Simulation summary

In the lab, Sc2S3 (Fddd) shows an optical gap of 2.53 eV (at an unstated temperature, by diffuse reflectance, on a powder). HSE predicts that Sc2S3 [Fddd] has a calculated bandgap of 1.9 eV.
r²SCAN predicts that Sn$_{3}$PtTa$_{2}$ [P-3m1] has a magnetic moment of 0.0 μB/atom.
AMSET (on r2SCAN's bands) gives BaAg2Se2 [I41/amd] (light: 405, lifetime: 1, gap: HSE06, bands: semilocal) an electron mobility μ$_{n}$ in the solar cell of 24.2 cm² V⁻¹ s⁻¹ and a hole drift mobility in the PV cell of 9.3 cm² V⁻¹ s⁻¹.
HSE predicts that Sr3B14F6 [Cmcm] has a calculated E$_{g}$^dir of 1.22 eV.
r²SCAN gives Ru$_{3}$TiB$_{2}$ [P6$_{3}$/mcm] (remark: the magnetic order is undecided) a magnetic moment of 0.0 μB/atom.
r²SCAN gives V2Cr3Si [P2/m] a magnetic moment of 0.0 μB/atom.
r2SCAN+rVV10 predicts that Mo3Te5 [P-1] has an E$_{f}$ of -0.2 eV atom⁻¹.
r²SCAN predicts that a (112)-oriented surface of W$_{3}$Si$_{4}$ [I4/mmm] has a surface energy γ of 2.6 J m-2.
r²SCAN predicts that BePd$_{2}$IrMn$_{2}$ [P4/mmm] has a calculated density of 11.00 g/cc, an energy above the lowest-energy combination of other phases of 138 meV atom⁻¹, a cohesive energy E$_{c}$ of 4.69 eV atom⁻¹ and a total density of states (TDOS) at E$_{F}$ of 0.39 per eV per atom.
r²SCAN gives a (001)-oriented surface of Au$_{2}$Pd$_{2}$Co [I4/mmm] an E$_{vac}$ − E$_{F}$ of 5.1 eV.
r2SCAN+rVV10 gives TaHfCuTe$_{5}$ [P2$_{1}$/m] an atomic volume of 28 A^3/atom.
HSE06+D3 predicts that H$_{3}$O$_{2}$Fe$_{2}$As$_{4}$F$_{25}$ [C2/m] has a calculated bandgap of 4.6 eV.
r²SCAN gives SrTiTeO5 [P-1] a calculated E$_{g}$^dir of 1.50 eV.
r²SCAN gives a (10-14)-oriented surface of calcite-type MgCO$_{3}$ a surface energy γ of 0.6 J m-2.
HSE gives WZnO$_{3}$ [Fddd] a calculated bandgap of 1.6 eV.
r2SCAN+U predicts that MnFeScRhO6 [P3m1] has a stabilization energy of the most stable spin configuration found, collinear or not, relative to the trial's own configuration of 15.7 meV per magnetic atom, a noncollinear stabilization energy with the crystal structure held fixed of 16.7 meV per magnetic atom, an energy gain of noncollinear order over the lowest collinear state of 0.0 meV per magnetic atom, an E(lowest coplanar or collinear) − E(noncoplanar) of 0.0 meV per magnetic atom, an energy of the FM state above the lowest magnetic order (collinear or noncollinear) of 150 meV per magnetic atom and a resultant moment per magnetic site with spin orientations relaxed of 0.17 μ_B.
Experimentally, Sc2O3 (Ia-3) has a formation enthalpy of -455.4 kcal/mol, or -3.95 eV/atom (298 K). r²SCAN predicts that Sc$_{2}$O$_{3}$ [Pbcn] (treated as non-magnetic) has an E$_{f}$ of -3.8 eV atom⁻¹.
r²SCAN gives Be$_{11}$Fe$_{6}$Ce$_{2}$ [R-3m] an atomic volume of 11 A^3/atom.
r²SCAN gives Ga$_{2}$MoB [P-1] a calculated density of 7.01 g/cc, an energy above the lowest-energy combination of other phases of 29 meV atom⁻¹, a cohesive energy E$_{c}$ of 4.62 eV atom⁻¹ and a total density of states (TDOS) at E$_{F}$ of 0.25 per eV per atom.
HSE predicts that Sc$_{2}$BeSiO$_{6}$ [P2$_{1}$/c] has a calculated bandgap of 6.5 eV.
G₀W₀@r2SCAN (with r2SCAN's spin-orbit coupling added) predicts that Pb5Se4Cl2 [C2/m] has a calculated direct bandgap E$_{g}$,dir (G0W0 with SOC) of 1.06 eV and a calculated energy difference between the lowest direct and fundamental quasiparticle gaps (G₀W₀ including spin–orbit coupling) of 0.00 eV.
r2SCAN+rVV10 gives Bi$_{4}$NiY$_{2}$ [Pccm] a magnetic moment of 0.0 μB/atom.
r²SCAN gives ZnNa$_{2}$H$_{2}$O [Cmc2$_{1}$] a magnetic moment of 0.0 μB/atom.
r²SCAN predicts that Bi$_{2}$Ba$_{4}$Te [I-42d] has a K$_{0}$ of 27 GPa.
r²SCAN gives Au$_{2}$SeS$_{4}$ [P2$_{1}$/m] a first-step O$_{2}$ uptake by mass of 16.0 %.
HSE gives Li$_{3}$AlSiO$_{7}$C [P-1] a magnetic moment of 0.0 μB/atom.
r²SCAN gives a (012)-oriented surface of CoMnSi$_{2}$ [P2$_{1}$] a surface energy γ of 1.9 J m-2.
HSE predicts that MnCa$_{2}$BaPHF$_{4}$ [R3m] has a magnetic moment of 0.0 μB/atom.
r²SCAN predicts that GeRu$_{2}$O$_{6}$ [P4$_{2}$/mnm] has a magnetic moment of 0.0 μB/atom.
r²SCAN predicts that IrAuO$_{4}$ [C2/c] has an E$_{f}$ of -0.3 eV atom⁻¹.
r2SCAN+rVV10 predicts that Mn2VS3 [P63/mcm] has a calculated density of 4.32 g/cc, an energy above the lowest-energy combination of other phases of 11 meV atom⁻¹ and a cohesive energy E$_{c}$ of 4.68 eV atom⁻¹.
r2SCAN+rVV10 gives Bi2ZrO5 [C2] a calculated density of 7.98 g/cc, an energy above the lowest-energy combination of other phases of 36 meV atom⁻¹ and a cohesive energy E$_{c}$ of 5.40 eV atom⁻¹.